Computed values

Formula & Space group & System & Functional & Longitudinal sound velocity v$_l$ (polycrystalline) [km s⁻¹] & Transverse sound velocity v$_t$ of the polycrystalline aggregate [km s⁻¹] & Debye characteristic temperature from elastic data [K] & observed \\
\hline
VFe2Hf & Fm-3m & - & GGA-PBEsol & 5.095 & 2.336 & 332.4 & - \\
CaB$_6$ (calcium hexaboride) & Pm-3m & in the LaB$_6$ lattice & AM05 & 10.35 & 5.840 & 895.8 & unstrained CaB6 (Pm-3m): Debye temperature = 1085 K \\
MoGe$_3$ & Pm-3n & - & PET-OMat-S (machine-learned potential) & 4.972 & 2.738 & 359.5 & - \\
AuS (gold monosulfide) & F-43m & - & GGA-PBEsol & 3.345 & 0.884 & 108.0 & - \\
Cu & Fm-3m & - & SevenNet-l3i5 (machine-learned potential) & 4.833 & 2.121 & 313.2 & longitudinal speed of sound = 4760 m/s (fcc), transverse speed of sound = 2325 m/s (293 K), Debye temperature = 315 K (3-layer polytype, calorimetric, fitted where Cm = half of 3R) \\
cubic perovskite strontium ferrate(IV) & Pm-3m & - & SevenNet-0 (machine-learned potential) & 5.773 & 2.921 & 425.9 & - \\
WZ indium phosphide & - & - & LDA & 4.867 & 2.622 & 298.4 & InP (F-43m): longitudinal speed of sound = 5.13 km/s; InP (cubic, F-43m): Debye temperature = 420 K (300 K); InP (zincblende, F-43m): transverse speed of sound = 3.1 km/s (300 K) \\
Ga$_3$P$_2$As & Imm2 & - & r²SCAN & 5.851 & 3.438 & 411.1 & - \\
PtAu & P-6m2 & - & r²SCAN & 3.697 & 1.553 & 205.7 & - \\
rocksalt scandium nitride & Fm-3m & - & MACE-MPA-0 (machine-learned potential) & 9.809 & 6.204 & 899.9 & Debye temperature = 721 K \\
LaGaO$_3$ (lanthanum gallate) & Pm-3m & - & GGA-PBE & 6.617 & 3.765 & 544.9 & - \\
In3PAs2 & Imm2 & - & r²SCAN & 4.394 & 2.410 & 264.8 & - \\
A15 trichromium silicide & - & - & PET-OMat-S (machine-learned potential) & 8.039 & 4.665 & 682.9 & Cr3Si (Pm-3n): Debye temperature = 439 K (film, Bloch-Grüneisen fit with parallel resistor, resistivity fit) \\
vacancy-ordered double perovskite cesium hexachloromolybdate(IV) & Fm-3m & - & MACE-MPA-0 (machine-learned potential) & 1.831 & 1.059 & 107.1 & - \\
hcp Ag & P63/mmc & - & optB88-vdW & 3.599 & 1.644 & 211.1 & Ag (Fm-3m): transverse speed of sound = 1640 m/s, or 1.64 km/s; Ag (fcc, Fm-3m): longitudinal speed of sound = 3636 m/s, Debye temperature = 215 K (298 K) \\
silicon-I & - & - & GGA-PBE & 8.686 & 5.228 & 628.7 & longitudinal speed of sound = 8.43 km/s (approximate, anisotropic), transverse speed of sound = 5.4 km/s, Debye temperature = 630 K \\
fluorite calcium fluoride & - & - & SevenNet-0 (machine-learned potential) & 6.242 & 3.355 & 462.7 & longitudinal speed of sound = 6.68 km/s (fluorite, isotropic polycrystalline average), transverse speed of sound = 3.66 km/s (fluorite, polycrystal), Debye temperature = 475 K (calorimetric, Debye fit to heat capacity data, heat capacity fit) \\
CsCl-type ScAg & - & - & CHGNet 0.3.0 (machine-learned potential) & 3.375 & 0.941 & 116.9 & - \\
cubic niobium nitride & - & - & MACE-MPA-0 (machine-learned potential) & 7.219 & 2.812 & 426.6 & Debye temperature = 363 K (calorimetric, heat capacity); NbN (hexagonal epsilon-NbN, P63/mmc): longitudinal speed of sound = 8.77 km/s (ceramic, 300 K, ultrasonic interferometry), transverse speed of sound = 4.91 km/s (ceramic, 300 K, ultrasonic interferometry) \\
Li$_2$Y & Fd-3m & - & MACE-MPA-0 (machine-learned potential) & 3.167 & 1.684 & 195.8 & - \\
simple cubic antimony & - & - & SevenNet-0 (machine-learned potential) & 3.387 & 1.882 & 200.9 & Sb (R-3m): transverse speed of sound = 1800 m/s (295 K), Debye temperature = 200 K (0 to 300 K, approximate value); Sb (rhombohedral, R-3m): longitudinal speed of sound = 3140 m/s (293 K) \\
pyrite-type tin dioxide & Pa-3 & - & PET-OMat-S (machine-learned potential) & 6.636 & 3.677 & 539.5 & SnO2 (cassiterite, P42/mnm): transverse speed of sound = 3.4 km/s (mean value for mineral); SnO2 (rutile, P42/mnm): longitudinal speed of sound = 7.02 km/s, Debye temperature = 563 K \\
villiaumite (sodium fluoride) & - & - & MACE-MPA-0+D3(BJ) (machine-learned potential) & 5.022 & 3.115 & 440.0 & longitudinal speed of sound = 5.66 km/s (rock salt, polycrystal), transverse speed of sound = 3.33 km/s (cubic, single crystal, 298 K), Debye temperature = 492 K (from elastic constants at 4.2 K) \\
SrCa & R-3m & - & GGA-PBEsol & 3.140 & 1.655 & 153.8 & - \\